Computed values

NbTiCN (No. 12) by PET-MAD-S 1.6 (machine-learned potential) → polycrystalline shear modulus in the Voigt-Reuss-Hill approximation 152.5 GPa, VRH Young's modulus 384.0 GPa, Poisson's ratio (Hill) 0.259, polycrystalline P-wave velocity 8.441 km s⁻¹, transverse elastic wave velocity in the polycrystal 4.813 km s⁻¹, θ_D from elastic constants 726.9 K [measured: NbTiCN (alloy, Fm-3m): Young's modulus = 460 GPa (sound velocity), Poisson's ratio = 0.22 (sound velocity)]
SnPbI6 (No. 146) by MACE-MPA-0+D3(BJ) (machine-learned potential) → polycrystalline shear modulus in the Voigt-Reuss-Hill approximation 4.68 GPa, VRH Young's modulus 12.43 GPa, C11 18.93 GPa, C12 7.87 GPa, C13 8.76 GPa, C33 19.08 GPa
Ag5Na3Se4 (No. 215) by PET-MAD-S 1.6 (machine-learned potential) → polycrystalline shear modulus in the Voigt-Reuss-Hill approximation 10.91 GPa, VRH Young's modulus 30.24 GPa, max. Γ phonon freq. (computed cell) 207.5 cm⁻¹, mixing energy relative to Na2Se and Ag2Se in the Fm-3m structure -14.94 meV/atom, Poisson's ratio (Hill) 0.386, polycrystalline P-wave velocity 3.236 km s⁻¹
InTiO3 (No. 161) by MACE-MPA-0 (machine-learned potential) → polycrystalline shear modulus in the Voigt-Reuss-Hill approximation 50.51 GPa, VRH Young's modulus 136.8 GPa, max. Γ phonon freq. (computed cell) 578.5 cm⁻¹
Sc3InO6 (Pc) by MACE-MPA-0 (machine-learned potential) → polycrystalline shear modulus in the Voigt-Reuss-Hill approximation 77.79 GPa, VRH Young's modulus 201.7 GPa, max. Γ phonon freq. (computed cell) 603.5 cm⁻¹, mixing energy relative to In2O3 and Sc2O3 in the Pbcn structure 10.99 meV/atom, Poisson's ratio (Hill) 0.296, polycrystalline P-wave velocity 7.455 km s⁻¹
Al4PSb2As (No. 82) by MACE-MPA-0 (machine-learned potential) → polycrystalline shear modulus in the Voigt-Reuss-Hill approximation 32.29 GPa, VRH Young's modulus 83.30 GPa, max. Γ phonon freq. (computed cell) 369.7 cm⁻¹, mixing energy relative to Al4PAs3 and Al4PSb3 in the I-42m structure 7.249 meV/atom, Poisson's ratio (Hill) 0.290, Vickers hardness predicted by an empirical model 4.876 GPa
Sn4TeSe3 (No. 221) by DFT (PBE) (remark: doubtful) → polycrystalline shear modulus in the Voigt-Reuss-Hill approximation 27.76 GPa, VRH Young's modulus 69.74 GPa, Poisson's ratio (Hill) 0.256, polycrystalline P-wave velocity 3.759 km s⁻¹, transverse elastic wave velocity in the polycrystal 2.153 km s⁻¹, θ_D from elastic constants 231.6 K
Al2Mo3Ti3C4 (No. 156) by PET-OMAD-S (machine-learned potential) → polycrystalline shear modulus in the Voigt-Reuss-Hill approximation 120.1 GPa, VRH Young's modulus 297.0 GPa, C11 331.2 GPa, C12 103.7 GPa, C13 126.8 GPa, C33 314.2 GPa